B$_{7}$NP$_{6}$ (space group R3m)
functional: r2SCAN
remark: doubtful
m$_{e}$*: 0.37 m_0

hexagonal HgO, +0.75% biaxial strain in the (10-10) plane
functional: r2SCAN+D4
m$_{e}$*: 1.65 m_0

Al$_{5}$InP$_{2}$As$_{4}$ (space group P3m1)
functional: r2SCAN
m$_{e}$*: 0.33 m_0

ordered CuGa$_{0.5}$Al$_{0.5}$S$_{2}$ (space group I-4), -3% uniaxial strain along [110]
functional: r2SCAN
m$_{e}$*: 0.23 m_0

tetragonal BiOBr (space group P4/nmm), -4.5% biaxial strain in the (001) plane, other dimensions held
functional: mTASK
m$_{e}$*: 0.38 m_0

trigonal BaFeSeO6 (space group P312, no. 149)
functional: PBEsol
remark: doubtful: the gap is so narrow that the bands may be inverted
m$_{e}$*: 4.82 m_0

Na$_{3}$Ba$_{3}$P$_{2}$Bi (space group P-62m), at 3 GPa
functional: PBEsol
m$_{e}$*: 0.24 m_0

Li$_{2}$HCl (space group R-3m), +3% biaxial strain in the (0001) plane
functional: PBEsol
m$_{e}$*: 0.47 m_0

Li$_{3}$AgH$_{4}$Se$_{4}$ (space group P2)
functional: PBEsol
m$_{e}$*: 0.35 m_0

hexagonal ZnTe (space group P6$_{3}$mc), -2% uniaxial strain along [11-20]
functional: PBEsol
m$_{e}$*: 0.09 m_0
experiment: unstrained ZnTe (F-43m): electron mass = 0.13 m_e

In$_{2}$Te$_{2}$S$_{3}$ (space group C2/m)
functional: optB86b-vdW
m$_{e}$*: 0.16 m_0

Ca3SO6 (space group R-3)
functional: WC
m$_{e}$*: 0.86 m_0

Ca$_{3}$HfTiO$_{7}$ (space group I4mm), at 4 GPa
functional: r2SCAN
m$_{e}$*: 0.69 m_0

Li$_{2}$ReCl$_{6}$ (space group P-31m)
functional: r2SCAN
remark: not the ground state; doubtful
m$_{e}$*: 3.09 m_0

BaAgPO4 (space group P-42c)
functional: r2SCAN
m$_{e}$*: 0.53 m_0

monoclinic benzene (C6H6) (space group P21/c)
functional: LDA
m$_{e}$*: 1.20 m_0

La$_{2}$CCl$_{2}$ (space group P-3m1)
functional: rVV10
m$_{e}$*: 0.54 m_0

Mg5S3Se2 (space group Cm)
functional: rSCAN
m$_{e}$*: 0.25 m_0

Li3SbS3 (space group R-3)
functional: r2SCAN
m$_{e}$*: 0.86 m_0

LuBiSi2O7 (space group C2)
functional: rVV10
remark: doubtful
m$_{e}$*: 2.01 m_0

C$_{7}$H$_{8}$N$_{4}$Te (space group P2$_{1}$), at 3 GPa
functional: BEEF-vdW
m$_{e}$*: 3.22 m_0

ScGe$_{3}$O$_{6}$H$_{3}$ (space group R3m), at 3 GPa
functional: GLLB-SC
m$_{e}$*: 0.83 m_0

C9H7As3 (space group P-1)
functional: HSE06+D3(BJ)
remark: doubtful
m$_{e}$*: 1.38 m_0

ordered Hg$_{0.75}$Zn$_{0.25}$S$_{0.75}$Te$_{0.25}$ (space group Pm)
functional: mBJ
m$_{e}$*: 0.11 m_0